Within revPBE+D3, CrOCl [Pmmn] is found to have a mean atomic volume of 15.7 Å^3/atom.
In experiments on VBiO4 (Pbcn), the volume is 13.44 Å³/atom (diffraction). tetragonal scheelite VBiO<sub>4</sub> was studied in r2SCAN0, where its mean atomic volume equals 12.5 Å^3/atom.
In the lab, Pt5Se4 (P21/c) shows a volume of 18.35 Å³/atom (diffraction). Within AM05, Pt<sub>5</sub>Se<sub>4</sub> [P2<sub>1</sub>/c] is found to have a mean atomic volume of 18.3 Å^3/atom.
Measurements on PbBrF (P4/nmm) find a volume of 22.10 Å³/atom (diffraction). PbBrF [P4/nmm] was studied in PBE, where its mean atomic volume equals 24.6 Å^3/atom.
Experimentally, BiVO8Se2 (P21/c) has a volume of 13.71 Å³/atom (293 K, diffraction). Within B3LYP, BiVO<sub>8</sub>Se<sub>2</sub> [P2<sub>1</sub>/c] (remark: it relaxed far from the starting structure) is found to have a mean atomic volume of 16.3 Å^3/atom.
Zr5Sn3 [P63/mcm] was studied in revPBE+D3, where its mean atomic volume equals 21.8 Å^3/atom.
As measured, Ta3N5 (Cmcm) has a volume of 12.73 Å³/atom (diffraction). anosovite-type Ta<sub>3</sub>N<sub>5</sub> was studied in r2SCAN+D3, where its mean atomic volume equals 12.7 Å^3/atom.
When GaLaO3 (Pnma) is measured, the volume is 11.74 Å³/atom (diffraction). orthorhombic GaLaO<sub>3</sub> was studied in vdW-DF2, where its mean atomic volume equals 13.0 Å^3/atom.